X2-Y2SiO5 (C2/c): theory against experiment

Thermal expansion at 300 K. Calculations give 5.5 10⁻⁶/K with r2SCAN meta-GGA. In the lab it is 8 10⁻⁶/K (approximate value).

Electronic dielectric constant. Calculations give 3.15 with r²SCAN shifted to the HSE06 gap, 3.5 with revPBE+D3, 3.3 with r2SCAN meta-GGA, 3.48 with DFT (PBE), 3.15 with HSE06 hybrid DFT, 3.51 with PBE+D3, 3.15 with r²SCAN with independent particles and HSE06's gap, on the r²SCAN structure, 3.05 with r²SCAN0, 3.57 with DFT (PBEsol), 3.14 with PBE0, 3.31 with r²SCAN, on the r²SCAN+D4 structure, 3.12 with B3LYP, 3.59 with DFT-LDA and 3.45 with revPBE. Measurements give 3.16 (greatest principal value, infrared generalized ellipsometry) and 3.11 (least principal value, infrared generalized ellipsometry).

Band gap. Calculations give 4.83 eV with DFT (PBE), 7.31 eV with GW (G₀W₀@r²SCAN), 4.83 eV with DFT (PBEsol), 4.95 eV with RPBE, 6.51 eV with HSE06 hybrid DFT, 5.46 eV with r2SCAN meta-GGA, 7.21 eV with PBE0, 7.31 eV with G₀W₀@r²SCAN, 4.89 eV with OFR2, 7.30 eV with G0W0 with spin-orbit coupling, 7.59 eV with evGW0, 4.81 eV with DFT-LDA, 6.71 eV with B3LYP and 4.93 eV with revPBE. Experiment gives 6.69 eV (optical gap, 8 K).